First-principles data

## CdGeTeO6 (P312)
SevenNet-l3i5 (machine-learned potential) results
volume: 12.6 Å³ per atom

## cubic Rb2SiCl6 (Fm-3m)
WC results
volume: 26.2 Å³ per atom

## rhombohedral ordered PbSnS1.5Se0.5 (R3m)
r²SCAN results
volume: 26.5 Å³ per atom

## cubic Ta2CrFe (Fm-3m)
LDA results
volume: 13.7 Å³ per atom

## monoclinic Ti2NbMo5 (C2/m)
r²SCAN results
volume: 15.9 Å³ per atom

## LiIrIn2 (Fm-3m)
MS2 results
volume: 16.7 Å³ per atom
experiment: volume 16.88 Å³/atom (diffraction)

## AlIn3Ga2As2P4 (C2)
r²SCAN results
volume: 23.7 Å³ per atom

## RhPt (I41/amd)
HSE06 results
volume: 14.3 Å³ per atom

## monoclinic Na2LiAs9 (C2/m)
PBEsol+D3(BJ)-ATM results
volume: 19.9 Å³ per atom

## Sc2CrMn2Fe (C2/m)
r²SCAN results
remark: doubtful
volume: 16.2 Å³ per atom

## GeSiC2 (P-6m2), -1% uniaxial strain along [11-20]
GFN1-xTB (tight binding) results
volume: 18.1 Å³ per atom

## monoclinic Y2B2O4SeS (Cm)
PBEsol results
volume: 18.6 Å³ per atom

## tetragonal Mg3Zn2Sn (P4/mmm)
WC results
volume: 19.3 Å³ per atom

## trigonal Pt2Cd (P-3m1)
LDA results
volume: 15.7 Å³ per atom

## tetragonal MgO (magnesium oxide) (P4_2/mnm)
SCAN+rVV10 results
volume: 12.2 Å³ per atom
experiment: MgO (Fm-3m): volume 9.31 Å³/atom (296 K, diffraction)

## chalcostibite-type copper antimony diselenide
PBEsol results
volume: 22.9 Å³ per atom

## MgScWO4 (Imma)
r²SCAN+D3(BJ) results
volume: 11.3 Å³ per atom

## hexagonal SrCo3Ga2 (P6/mmm)
PBEsol results
volume: 15.1 Å³ per atom

## niobium gallium carbide MAX phase, (11-20)-plane biaxial strain: +2.4%
PET-MAD-S 1.6 (machine-learned potential) results
volume: 14.9 Å³ per atom

## monoclinic Te2SeSO8 (Cm)
PET-OMat-S (machine-learned potential) results
volume: 16.3 Å³ per atom

## cubic MgPdNiIn (F-43m)
HSE06 results
volume: 15.6 Å³ per atom

## Sc2ZrTe4 (Cmmm)
r²SCAN results
volume: 28.2 Å³ per atom

## tetragonal ordered Mg0.5Hg0.5Te (I-42d)
AM05 results
volume: 34.5 Å³ per atom

## chalcopyrite copper indium sulfide, P = 1.5 GPa
PBEsol results
volume: 20.4 Å³ per atom
experiment: CuInS2 (I-42d) at ambient pressure: volume 21.04 Å³/atom (diffraction)